DFT results

According to SevenNet-l3i5 (machine-learned potential), cubic perovskite O₃SrZr has a longitudinal sound speed in the polycrystalline material of 7.263 km s⁻¹, a vt (polycrystal) of 4.107 km s⁻¹ and a Debye temperature from elastic wave velocities of 554.1 K.

According to AM05, diamond cubic Si has a longitudinal sound speed in the polycrystalline material of 8.700 km s⁻¹, a vt (polycrystal) of 5.174 km s⁻¹ and a Debye temperature from elastic wave velocities of 627.5 K. As measured, it has a longitudinal speed of sound of 8600 m/s, a transverse speed of sound of 5.4 km/s and a Debye temperature of 658 K (diamond, below 4 K).

At the DFT-LDA level, Li3PSe3S (Cm) shows a longitudinal sound speed in the polycrystalline material of 3.812 km s⁻¹, a vt (polycrystal) of 1.768 km s⁻¹ and a Debye temperature from elastic wave velocities of 216.4 K.

According to DFT (PBEsol), Ga2Al3P2As3 (Cm) has a longitudinal sound speed in the polycrystalline material of 5.907 km s⁻¹, a vt (polycrystal) of 3.363 km s⁻¹ and a Debye temperature from elastic wave velocities of 398.6 K.

At the DFT (PBE) level, AlInO₆Sc₂ (R3) shows a longitudinal sound speed in the polycrystalline material of 7.666 km s⁻¹, a vt (polycrystal) of 4.046 km s⁻¹ and a Debye temperature from elastic wave velocities of 598.0 K.

According to PET-MAD-S 1.6 (machine-learned potential), CsCl-type AgMg has a longitudinal sound speed in the polycrystalline material of 4.117 km s⁻¹, a vt (polycrystal) of 2.168 km s⁻¹ and a Debye temperature from elastic wave velocities of 275.6 K.

According to DFT (PBEsol), Al₂Ga₄N₅P (C2) has a longitudinal sound speed in the polycrystalline material of 7.626 km s⁻¹, a vt (polycrystal) of 4.294 km s⁻¹ and a Debye temperature from elastic wave velocities of 614.7 K.

At the DFT (PBEsol) level, cubic HgTe (F4̄3m) (remark: doubtful) shows a longitudinal sound speed in the polycrystalline material of 2.695 km s⁻¹, a vt (polycrystal) of 1.205 km s⁻¹ and a Debye temperature from elastic wave velocities of 124.3 K. Measurements on HgTe (F-43m) find a longitudinal speed of sound of 2.76 km/s (298 K) and a Debye temperature of 143 K (zincblende, T → 0 limit, from elastic constants, ultrasonic pulse superposition).

According to DFT (PBEsol), ordered In₀.₅Ga₀.₅S (Pmn2₁) has a longitudinal sound speed in the polycrystalline material of 3.779 km s⁻¹, a vt (polycrystal) of 2.284 km s⁻¹ and a Debye temperature from elastic wave velocities of 271.1 K.

According to PBEsol+D3(BJ), sphalerite (SZn) has a longitudinal sound speed in the polycrystalline material of 5.941 km s⁻¹, a vt (polycrystal) of 3.028 km s⁻¹ and a Debye temperature from elastic wave velocities of 378.2 K. Experimentally, SZn (F-43m) has a longitudinal speed of sound of 5.38 km/s (sphalerite, isotropic polycrystalline average), a transverse speed of sound of 2.776 km/s (295 K, Voigt-Reuss-Hill average of measured elastic constants) and a Debye temperature of 315 K (cubic, 300 K).

According to PET-OMAD-S+D3(BJ) (machine-learned potential), Al₃As₁₀Ga₂In₅ (Pm) has a longitudinal sound speed in the polycrystalline material of 4.439 km s⁻¹, a vt (polycrystal) of 2.354 km s⁻¹ and a Debye temperature from elastic wave velocities of 269.1 K.

According to DFT (PBE), zinc blende HgSe (F4̄3m) (remark: doubtful) has a longitudinal sound speed in the polycrystalline material of 2.766 km s⁻¹, a vt (polycrystal) of 1.243 km s⁻¹ and a Debye temperature from elastic wave velocities of 132.8 K. Experiment gives it a Debye temperature of 151 K (from elastic constants, 10 MHz pulse-echo elastic constants).

At the PET-MAD-S 1.6 (machine-learned potential) level, Ge₃SiSn₂ (Cm) shows a longitudinal sound speed in the polycrystalline material of 4.364 km s⁻¹, a vt (polycrystal) of 2.453 km s⁻¹ and a Debye temperature from elastic wave velocities of 273.2 K.

According to PET-OMat-S (machine-learned potential), 3C-AlN has a longitudinal sound speed in the polycrystalline material of 10.58 km s⁻¹, a vt (polycrystal) of 6.264 km s⁻¹ and a Debye temperature from elastic wave velocities of 938.6 K. In the lab, AlN (P63mc) shows a longitudinal speed of sound of 10.45 km/s (ceramic, sintered, 4-6 um grains, 1-2% voids), a transverse speed of sound of 6280 m/s (ceramic) and a Debye temperature of 1150 K (298 K).

According to PBEsol+D3(BJ), S₂SeTeZn₄ (P4̄2m) has a longitudinal sound speed in the polycrystalline material of 4.610 km s⁻¹, a vt (polycrystal) of 2.325 km s⁻¹ and a Debye temperature from elastic wave velocities of 277.0 K.

At the PET-OMAD-S (machine-learned potential) level, ZB AsIn shows a longitudinal sound speed in the polycrystalline material of 4.003 km s⁻¹, a vt (polycrystal) of 2.173 km s⁻¹ and a Debye temperature from elastic wave velocities of 236.9 K. In the lab, it shows a longitudinal speed of sound of 4.35 km/s, a transverse speed of sound of 2.35 km/s and a Debye temperature of 249 K (bulk value).

According to DFT (PBEsol), ordered Cs₀.₂₅Rb₀.₇₅Cl (Im3̄m) has a longitudinal sound speed in the polycrystalline material of 3.114 km s⁻¹, a vt (polycrystal) of 1.779 km s⁻¹ and a Debye temperature from elastic wave velocities of 188.0 K.

At the PBE+D3(BJ) level, Al4Sb3As (P-43m) shows a longitudinal sound speed in the polycrystalline material of 4.936 km s⁻¹, a vt (polycrystal) of 2.774 km s⁻¹ and a Debye temperature from elastic wave velocities of 303.4 K.

According to PET-OMat-S (machine-learned potential), AlAs₂Ga₅PSb₃ (Pm) has a longitudinal sound speed in the polycrystalline material of 4.479 km s⁻¹, a vt (polycrystal) of 2.628 km s⁻¹ and a Debye temperature from elastic wave velocities of 291.8 K.

At the PET-MAD-S 1.6 (machine-learned potential) level, γ-BrCu (F4̄3m) shows a longitudinal sound speed in the polycrystalline material of 3.571 km s⁻¹, a vt (polycrystal) of 1.447 km s⁻¹ and a Debye temperature from elastic wave velocities of 172.7 K. In experiments on BrCu (F-43m), the longitudinal speed of sound is 3.33 km/s (single crystal, low temperature, resonant Brillouin scattering) and the Debye temperature is 163 K (from elastic constants, from the elastic constants measured by Hanson et al.).

At the GFN1-xTB (tight binding) level, ordered GaAs₀.₇₅P₀.₂₅ (P4̄3m) shows a longitudinal sound speed in the polycrystalline material of 4.610 km s⁻¹, a vt (polycrystal) of 2.501 km s⁻¹ and a Debye temperature from elastic wave velocities of 289.6 K.

According to DFT (PBEsol), CdMgO₄Zn₂ (Pm) has a longitudinal sound speed in the polycrystalline material of 5.436 km s⁻¹, a vt (polycrystal) of 2.321 km s⁻¹ and a Debye temperature from elastic wave velocities of 328.3 K.

According to r2SCAN+rVV10, A15 Nb₃Pt (Pm3̄n) has a longitudinal sound speed in the polycrystalline material of 5.512 km s⁻¹, a vt (polycrystal) of 2.831 km s⁻¹ and a Debye temperature from elastic wave velocities of 364.2 K.

At the SevenNet-l3i5 (machine-learned potential) level, CGe₃Si₁₆ (P1) shows a longitudinal sound speed in the polycrystalline material of 7.098 km s⁻¹, a vt (polycrystal) of 3.912 km s⁻¹ and a Debye temperature from elastic wave velocities of 479.7 K.